A15 Nb3Al (space group Pm-3n) by vdW-DF3-opt2 => formation energy -0.17 eV atom⁻¹ [expt.: formation enthalpy = -0.2 eV/atom (powder, 298 K, Knudsen effusion vapour pressure)]
Cr2GeC MAX phase by DFT (PBE) => elastic stiffness coefficient c33 330 GPa, elastic stiffness coefficient c44 95.0 GPa, elastic stiffness coefficient c66 77.4 GPa
Ti2GeC MAX phase (space group P63/mmc) by vdW-DF2 => mean atomic volume 14.3 Å³ per atom
LiNO3 (space group R-3c), on the r2SCAN structure by RPA => formation energy -0.96 eV atom⁻¹ [expt.: formation enthalpy = -482.3 kJ/mol (trigonal, 298 K)]
B2 ZrIr by revPBE => mean atomic volume 18.3 Å³ per atom [expt.: volume = 18.26 Å³/atom (diffraction)]
CdCl2 (space group R-3m) by RPBE (remark: it relaxed far from the starting structure) => mean atomic volume 33.1 Å³ per atom [expt.: volume = 24.94 Å³/atom (diffraction)]
T′-Nd2CuO4 (space group I4/mmm) by r²SCANh (remark: without LO-TO splitting) => top zone-centre optical mode 522 cm⁻¹ [expt.: highest zone-centre phonon = 511 cm⁻¹ (tetragonal T' structure, single crystal, infrared reflectivity)]
GGG (Gd3Ga5O12) by r2SCAN meta-GGA => G (polycrystalline average) 86.6 GPa, effective isotropic Poisson ratio 0.287, elastic stiffness coefficient c12 119 GPa, elastic stiffness coefficient c13 119 GPa, elastic stiffness coefficient c44 89.5 GPa, elastic stiffness coefficient c66 89.5 GPa [expt.: shear modulus = 88.25 GPa (garnet, single crystal, 298 K, Hill average of single-crystal constants, adiabatic, ultrasonic pulse), Poisson's ratio = 0.28 (garnet, single crystal), C12 = 114.9 GPa (garnet, single crystal, 293 K, sample labelled [100]), C44 = 90.4 GPa (garnet, single crystal, 293 K)]
L12 TaRh3 by BLYP => lattice parameter along the a axis 3.950 Å [expt.: a = 3.86 Å (L1_2)]
K3Cu3Th2S7 (space group Cmcm) by B3LYP => calculated minimum vertical gap between the valence and conduction bands 2.90 eV [expt.: optical gap = 2.49 eV (at an unstated temperature, by optical spectroscopy)]
Cs2HgCl4 (space group Pnma) by RPBE => mean atomic volume 44.9 Å³ per atom [expt.: volume = 35.76 Å³/atom (295 K, diffraction)]
zinc-blende ZnS by r²SCAN0 => electronic contribution to the dielectric constant 4.89 [expt.: electronic permittivity = 5.14 (zincblende)]